We ran MACE-MPA-0 (machine-learned potential) on TiTaFeCo (F4̄3m, cubic) and found that its bulk elastic modulus is 182 GPa.

We ran GGA-PBEsol on Ti₂W₅ (C2/m, monoclinic) and found that its bulk elastic modulus is 247 GPa.

When HfAg (P4/nmm) is calculated with r²SCAN, the bulk elastic modulus is 129 GPa.

We ran r²SCAN on Ca₄NiSe₆ (R3̄c, rhombohedral) and found that its bulk elastic modulus is 33 GPa.

When Zr₂MnIr₂RhAl₂ (P4̄m2, tetragonal) is calculated with MACE-MPA-0 (machine-learned potential), the bulk elastic modulus is 171 GPa.

We ran GGA-PBEsol on SrZrIrAl (F4̄3m, cubic) and found that its bulk elastic modulus is 116 GPa.

We ran PET-OMat-S (machine-learned potential) on Mo₂FeTe₄ (P1̄, triclinic) and found that its bulk elastic modulus is 38 GPa.

We ran SevenNet-0 (machine-learned potential) on CaIn₂SnO₆ (R3̄, rhombohedral) and found that its bulk elastic modulus is 92 GPa.

We ran SevenNet-l3i5 (machine-learned potential) on YInRu2O7 (Imma) (remark: not the ground state) and found that its bulk elastic modulus is 168 GPa.

Measurements on unstrained HgS (cinnabar, P3121) find a bulk modulus of 19.4 GPa (powder, compressibility data). We ran r²SCAN on HgS (R3m) (on the lattice of CdS) and found that its bulk elastic modulus is 66 GPa.

We ran r²SCAN on SrSnTi₂O₆ (R3, rhombohedral) (on the lattice of SrSnHf2O6) and found that its bulk elastic modulus is 26 GPa.

We ran PET-OMat-S (machine-learned potential) on CoGe₂ (I4/mcm, tetragonal) and found that its bulk elastic modulus is 126 GPa.